According to HSE, monoclinic Ba3BeMn2O6 in C2, no. 5 has a calculated VBM–CBM gap of 2.8 eV. At the DD-r2SCANH with spin-orbit coupling level, orthorhombic Ba2RhH5 in Pmn21, no. 31 shows a calculated VBM–CBM gap of 1.6 eV. At the GGA-PBE level, CsK2Sb in Fm-3m shows an average volume per atom of 42 Å³/atom. According to HSEsol, hexagonal CsAu3S2 in P63/mmc, no. 194 has a calculated minimum direct band gap of 2.10 eV, a calculated band gap with SOC of 1.94 eV, a theoretical density of 6.02 g cm⁻³ and a signed distance to the hull of all other phases (positive above) of 42 meV/atom. According to GGA-PBE, Pd13Ga5 in C2/m has a calculated VBM–CBM gap of 0.0 eV. At the GGA-PBE level, FeCoB in Ima2 shows a theoretical density of 7.83 g cm⁻³, a signed distance to the hull of all other phases (positive above) of 3 meV/atom, an E_coh of 5.69 eV/atom and a density of states at the Fermi level of 0.62 per eV per atom. At the GGA-PBE level, CaTa2O6 in C2/m (no spin) shows an E_f of -3.0 eV/atom. According to r²SCAN, orthorhombic Cu3FeO4 in Ibam, no. 72 has a theoretical density of 5.95 g cm⁻³, a signed distance to the hull of all other phases (positive above) of 85 meV/atom and an E_coh of 4.38 eV/atom. At the r²SCAN level, orthorhombic CaMgPb in Pnma, no. 62 shows a calculated VBM–CBM gap of 0.0 eV. According to r²SCAN, hexagonal VWN2 in P63/mmc, no. 194 (ISPIN = 1) has a shear modulus G of 246 GPa and a Young's modulus E of 603 GPa. According to r2SCAN+rVV10, orthorhombic Co3Ni2Rh in Amm2, no. 38 has an E_f of 0.0 eV/atom. At the r2SCAN+rVV10 level, monoclinic LiAg3VO4 in C2/m, no. 12 shows an average volume per atom of 14 Å³/atom. According to HSE, hexagonal CaHfN2 in P63/mmc, no. 194 has a calculated minimum direct band gap of 2.25 eV, a theoretical density of 7.88 g cm⁻³ and a signed distance to the hull of all other phases (positive above) of 30 meV/atom. According to r2SCANh, sulvanite-type Cu3TaS4 in P-43m, no. 215 has a calculated VBM–CBM gap of 2.8 eV. As measured, it has a band gap of 2.75 eV (powder, optical measurement). According to PBEsol+DMFT at 600 K with a fixed double counting, monoclinic Ba2Mn2CP2 in C2/m, no. 12 (double counting: fixed, kelvin: 600) has a magnetic-ion contribution to the states at the poorer edge of the DMFT gap (0 if there is no gap or a wide band sets it) of 0.0 %. According to rev-vdW-DF2, LaHCl2 in P63/mmc has an E_f of -2.0 eV/atom. At the r2SCAN+rVV10 level, orthorhombic FeOBr in Pmmn, no. 59 shows an average volume per atom of 18 Å³/atom. According to r²SCAN, tetragonal Mg2Ir5Pt5Zn8 in P4/mmm, no. 123 has a bulk modulus B_0 of 196 GPa. At the HSE level, merwinite (Ca3MgSi2O8) shows an average volume per atom of 12 Å³/atom. Experiment gives it a volume of 11.68 Å³/atom (diffraction). At the r²SCAN level, tetragonal LiLa2P2 in P4/nmm, no. 129 shows a calculated VBM–CBM gap of 0.0 eV. At the GGA-PBE level, tetragonal Ta3Ru2Ir5Cu10 in P4/mmm, no. 123 shows a magnetic moment per atom of 0.0 μB per atom. At the GGA-PBE level, hexagonal RbRhO2 in P63/mmc, no. 194 shows a theoretical density of 6.59 g cm⁻³, a signed distance to the hull of all other phases (positive above) of -57 meV/atom and an E_coh of 4.14 eV/atom. At the HSE level, antiperovskite Ca3SbN shows a calculated minimum direct band gap of 1.10 eV. At the r²SCAN level, rhombohedral AlRhO2 in R-3m, no. 166 shows an E_f of -2.2 eV/atom.